Experiment gives GaTaO4 (P2/c) a band gap of 4.61 eV (powder, diffuse reflectance).
Q: What does MN12-SX give for GaTaO4 (I41md)?
A: The calculated bandgap is 4.3 eV.

Task: estimate the evGW0@r2SCAN result for AlPS4 (I222).
Answer: calculated bandgap 4.7 eV

Q: What does HSE06 give for CdN6 (C2)?
A: The calculated bandgap is 4.1 eV.

Q: What does HSE06 give for ScZrGe (P4/nmm)?
A: The calculated bandgap is 0.0 eV.